At the LDA level, Na2Bi2S3Se (Imm2) (uniaxial strain ε = -1.6% along [001]) shows a V/N of 22.8 Å³ per atom.

At the r²SCAN level, MnCoPd3Ni3 (P-4m2) (biaxial ε∥ = -2%, (001) plane) shows a V/N of 12.6 Å³ per atom.

According to WC, Ir2NiCu (I4/mmm) (in the unit cell of Co2NiCu) has a calculated bandgap energy of 0.00 eV.

At the GGA-PBEsol level, CrNiB8 (C2/m) shows an electronic DOS in a window of about ±0.2 eV centered on the Fermi energy of 0.446 states/eV per atom, a spin polarization ratio near the Fermi energy of -2.12 % and a largest single-site spin moment (m_max) of 0.109 μ_B.

According to PBE0@PBE, α-cristobalite GeO2 (P41212) has a calculated bandgap energy of 6.08 eV. As measured, GeO2 (rutile, P42/mnm) has a band gap of 4.68 eV.

At the LDA level, LiAu3 (Pm-3m) (remark: doubtful) shows an electronic DOS in a window of about ±0.2 eV centered on the Fermi energy of 0.238 states/eV per atom.

At the GW (G₀W₀@LDA) level, rock-salt NaI shows a calculated bandgap energy of 5.57 eV. Experimentally, it has a band gap of 5.9 eV (at an uncertain temperature).

At the GGA-PBEsol level, Mn3BiO8 (R-3m) shows a magnetization M of 0.67 Bohr magnetons per atom.

At the LDA level, ordered In1.5Al0.5O3 (R3) (biaxial ε∥ = -0.8%, (0001) plane) (remark: doubtful) shows a direction-averaged hole mass mh (harmonic mean) of 1.580 m0.

According to HSE, PbZnSe2 (P-6m2) has a calculated bandgap energy of 0.66 eV.

At the MACE-MPA-0 (machine-learned potential) level, Zn3STe2 (C222) (biaxial ε∥ = -1.2%, (001) plane) shows a V/N of 26.1 Å³ per atom.

According to GGA-PBEsol, LaCeH6 (R-3m) has a magnetization M of 0.13 Bohr magnetons per atom.

At the GGA-PBE level, FeMo2 (P-3m1) (P-3m1-type order, 50% pairs of dissimilar atoms) shows an electronic DOS in a window of about ±0.4 eV centered on the Fermi energy of 0.780 states/eV per atom, a spin polarization ratio near the Fermi energy of 14.24 % and a largest single-site spin moment (m_max) of 2.357 μ_B.

According to r²SCAN, Cs2V5O13 (I4mm) has a magnetization M of 0.05 Bohr magnetons per atom.

According to LDA, hexagonal MgB2 has a bulk modulus B of 161 GPa. In the lab, it shows a bulk modulus of 155 GPa (hexagonal MgB2 (AlB2 type), powder, 300 K, synchrotron x-ray diffraction in diamond anvil cell).

At the r2SCAN+D4 level, SrCaC2O6 (Pmc21) (biaxial ε∥ = +1.5%, (001) plane) (remark: doubtful) shows a direction-averaged hole mass mh (harmonic mean) of 3.805 m0.

At the GGA-PBEsol level, La2Tl (P63/mmc) shows a formation energy per atom of -0.33 eV/atom.

At the WC level, tetragonal PbTiO3 (biaxial ε∥ = +1.5%, (100) plane) shows a calculated bandgap energy of 1.66 eV.

According to r²SCAN, beta-quartz SiO2 (remark: doubtful) has a direction-averaged hole mass mh (harmonic mean) of 3.040 m0.

At the PBE+D3(BJ) level, CsH2PO4 (P21) (-2.4% biaxial strain in the (001) plane) shows a V/N of 14.5 Å³ per atom. Experiment gives unstrained CsH2PO4 (P21) a volume of 14.64 Å³/atom (diffraction).

At the PET-OMAD-S+D3(BJ) (machine-learned potential) level, Li3N (P6/mmm) (+0.5% biaxial strain in the (0001) plane) (remark: without LO-TO splitting) shows a top zone-centre optical mode of 765 cm⁻¹.

According to PET-MAD-S 1.6 (machine-learned potential), CsCl-type ZnAg has a bulk modulus B of 89 GPa.

According to optB88-vdW, W2Mo2SeTe7 (P3m1) (biaxial ε∥ = -3%, (0001) plane) has an electron effective mass m* of 0.61 m0.

According to GGA-PBE, RuFe (Cmmm) has an electronic DOS in a window of about ±0.2 eV centered on the Fermi energy of 1.282 states/eV per atom, a Fermi velocity averaged over the Fermi surface of 3.885 10⁵ m/s, a spin polarization ratio near the Fermi energy of -2.70 % and a largest single-site spin moment (m_max) of 2.472 μ_B.

At the r²SCAN level, wurtzite GaP (P63mc) (uniaxially strained by -2.4% along [0001], zero transverse strain) shows a strain energy Es of 7.797 meV per atom and a uniaxial tensile stress (negative in compression) of -5.046 GPa.

At the GGA-PBEsol level, BaPb3Al2Bi2O12 (I4mm) shows a lowest zone-centre optic mode frequency (negative when imaginary) of -100.0 cm⁻¹.

At the PBE+SOC level, GaAlO3 (R32) (biaxial ε∥ = -2.4%, (10-10) plane) shows a V/N of 9.1 Å³ per atom.

At the GGA-PBE level, Cs2Pb2Cl3IBr2 (Pmm2) shows an electron effective mass m* of 0.24 m0.

At the LDA level, Ca2HfZrO6 (P4/mmm) shows an electron effective mass m* of 0.49 m0.

At the MACE-MPA-0 (machine-learned potential) level, TiPtSi2 (P4/mmm) (in the unit cell of TiNiSi2) shows a bulk modulus B of 378 GPa.

At the GGA-PBEsol level, CuGaSSe (Cc) shows a minimum distance from S to its nearest neighbors of 2.252 Å and a largest S–ligand distance in the first coordination shell of 2.312 Å.

According to MEAM (force field), Ni has a Voigt–Reuss–Hill shear modulus of 93.13 GPa, a Young's modulus (Voigt–Reuss–Hill average) of 239.8 GPa, a second-order elastic constant C11 of 261.7 GPa, a second-order elastic constant C12 of 151.2 GPa, a second-order elastic constant C44 of 132.1 GPa and a VRH Poisson's ratio of 0.287. In the lab, it shows a shear modulus of 79 GPa (fcc, polycrystal), a Young's modulus of 207 GPa, a C11 of 250.8 GPa (fcc, single crystal, 300 K, adiabatic), a C12 of 150 GPa (rounded values), a C44 of 118.5 GPa (single crystal, magnetically saturated) and a Poisson's ratio of 0.312 (polycrystal, 293 K, soft).